DFT results

When Na4Sn3F10 [C2/c] is calculated with r2SCAN with independent particles and HSE06's gap, at 589 nm, the optical birefringence at λ = 589 nm (provided ħω is below the direct bandgap) is 0.065 and the n at 589 nm (for ħω < direct Eg) is 1.63. We ran HSE on KTlNb2O6 [R3m] and found that its calculated energy band gap is 2.29 eV. When CuAuCl4 [C2/c] is calculated with r2SCAN+D4, the net magnetization is 0.00 μB per atom. When cinnabar-type HgSe [P3221] is calculated with optB86b-vdW, the volume is 26.4 Å3/atom. Measurements on HgSe (F-43m) find a volume of 27.98 Å³/atom (diffraction).